DFT results

GGA-PBEsol gives IrGe (space group Pnma) (-0.5% biaxial strain in the (001) plane) a volume of 15.4 Å³ per atom. In the lab, unstrained IrGe (Pnma) shows a volume of 15.37 Å³/atom (diffraction). GGA-PBE predicts that Li2 Na2 O1 Se3 (space group P3m1, #156) has a volume of 20.5 Å³ per atom. GFN1-xTB (tight binding) predicts that Al2 As1 P1 (space group Cm, #8) (-1.6% biaxial strain in the (001) plane) has a volume of 21.0 Å³ per atom. RPBE predicts that Mg3 O4 Zn1 (space group R3̄m, #166) has a volume of 10.1 Å³ per atom. GGA-PBEsol predicts that neodymium oxytelluride (space group P3̄m1, #164) has a volume of 20.1 Å³ per atom. In the lab, Nd2O2Te (I4/mmm) shows a volume of 20.75 Å³/atom (diffraction). vdW-DF2 gives Nb2 Pd1 S3 Se3 (space group Cm, #8) (+0.8% uniaxial strain along [010]) a volume of 23.6 Å³ per atom. SevenNet-l3i5+D3(BJ) (machine-learned potential) predicts that rutile hafnium(IV) oxide (space group P4₂/mnm, #136) has a volume of 12.6 Å³ per atom. In the lab, HfO2 (P21/c) shows a volume of 11.53 Å³/atom (diffraction). GGA-PBEsol predicts that Cd4 S1 Se2 Te1 (space group Pmm2, #25) (+2% uniaxial strain along [010]) has a volume of 28.9 Å³ per atom. MACE-MPA-0 (machine-learned potential) gives Ge1 Mg1 O6 Zn4 (space group P3m1, #156) a volume of 13.1 Å³ per atom. r²SCAN predicts that MgSiO3 (space group R3c) has a volume of 8.4 Å³ per atom. Experiment gives MgSiO3 (Pbca) a volume of 10.41 Å³/atom (diffraction). GGA-PBEsol predicts that CdInAlO4 (space group R3m) has a volume of 12.3 Å³ per atom. GGA-PBE predicts that zinc germanium diarsenide (space group R3m, #160) has a volume of 23.7 Å³ per atom. In experiments on ZnGeAs2 (I-42d), the volume is 22.40 Å³/atom (diffraction).